Within DFT (r2SCAN), Cu2S (P43212) is found to have a volume of 14.5 Å3/atom. In the lab, it shows a volume of 15.02 Å³/atom (diffraction). ZnSi₂N₂ (Cmc2₁, no. 36) was studied in DFT (r2SCAN), where its volume equals 16.7 Å3/atom. Within r2SCAN+rVV10, Al₂IrLi (Fm3̄m, no. 225) is found to have a volume of 13.4 Å3/atom. Experimentally, Al2IrLi (Fm-3m) has a volume of 13.54 Å³/atom (diffraction). CoTe₃ (R3̄, no. 148) was studied in DFT (r2SCAN), where its volume equals 25.1 Å3/atom. Sn₄Cu₃I (C2/m, no. 12) was studied in r2SCAN+rVV10, where its volume equals 22.5 Å3/atom. Pd₃TaTe (Amm2, no. 38) was studied in DFT-PBEsol, where its volume equals 18.4 Å3/atom. Mg2Pd5Si (Pbam) was studied in DFT (r2SCAN), where its volume equals 14.6 Å3/atom. Within DFT (r2SCAN), Al₅Mg₃BiTe₉ (P1, no. 1) is found to have a volume of 33.0 Å3/atom. Within r2SCAN+D4, CuGaAlO₄H (Pmn2₁, no. 31) is found to have a volume of 9.2 Å3/atom. Bi₄Pt₃ (R3̄m, no. 166) was studied in r2SCAN+D4, where its volume equals 25.3 Å3/atom. Tl₂Ba₅Mn₅S₁₂O₄₈ (P1, no. 1) was studied in r2SCAN+U, where its volume equals 14.4 Å3/atom. Within hybrid DFT (HSE06), AlInO₃ (C2/m, no. 12) is found to have a volume of 11.8 Å3/atom. Within HSEsol, Hf₂CaSiO₇ (Cmcm, no. 63) is found to have a volume of 10.6 Å3/atom. Within DFT (r2SCAN), Na₂Li₉MgGeV₁₁O₃₆ (P1, no. 1) is found to have a volume of 12.6 Å3/atom. 4H-NbSe₂ was studied in r2SCAN+rVV10, where its volume equals 22.4 Å3/atom. In the lab, NbSe2 (P-6m2) shows a volume of 21.56 Å³/atom (diffraction). Cd₃Pt₅ (P4/mmm, no. 123) was studied in DFT (r2SCAN), where its volume equals 16.6 Å3/atom. K₅As₄ (P2₁, no. 4) was studied in r2SCAN+rVV10, where its volume equals 35.6 Å3/atom. Within DFT (r2SCAN), Cu₅Sb₄Te₅ (Imm2, no. 44) is found to have a volume of 28.0 Å3/atom. Within DFT (r2SCAN), FeCu₂S₃ (Imm2, no. 44) is found to have a volume of 17.8 Å3/atom. cubic GaAs was studied in DFT (r2SCAN), where its volume equals 22.7 Å3/atom. As measured, it has a volume of 22.59 Å³/atom (diffraction). Al₃Li₃K₆Sb₂As₄ (C222, no. 21) was studied in r2SCAN+rVV10, where its volume equals 25.5 Å3/atom. GaInAs₂ (P4̄m2, no. 115) was studied in r2SCAN+rVV10, where its volume equals 25.2 Å3/atom. Within DFT (r2SCAN), Pt₃Ni₂Sr (P6/mmm, no. 191) is found to have a volume of 16.9 Å3/atom. BiNb3O10 (P-1) was studied in DFT (r2SCAN), where its volume equals 12.4 Å3/atom. Within DFT (r2SCAN), HfBaAs₂ (R3̄m, no. 166) is found to have a volume of 26.6 Å3/atom. Within DFT (r2SCAN), MgSiAs₂ (Pna2₁, no. 33) is found to have a volume of 23.5 Å3/atom. Within DFT (r2SCAN), Ga₄ZnNi₄Co₃ (P3̄m1, no. 164) is found to have a volume of 11.8 Å3/atom. Within DFT (r2SCAN), Au₃Ta₁₆Ge₃C₈ (Imm2, no. 44) is found to have a volume of 14.6 Å3/atom. Zr₂CTe₂ (P3̄m1, no. 164) was studied in DFT (r2SCAN), where its volume equals 22.8 Å3/atom. IrInTeS₃ (P3m1, no. 156) was studied in r2SCAN+rVV10, where its volume equals 22.8 Å3/atom. Within DFT (r2SCAN), Ti₂₃N₃₀ (C2/m, no. 12) is found to have a volume of 10.5 Å3/atom. Fe₅Li₃Na₂O₁₀ (R3̄m, no. 166) was studied in r2SCAN+U+rVV10, where its volume equals 9.6 Å3/atom.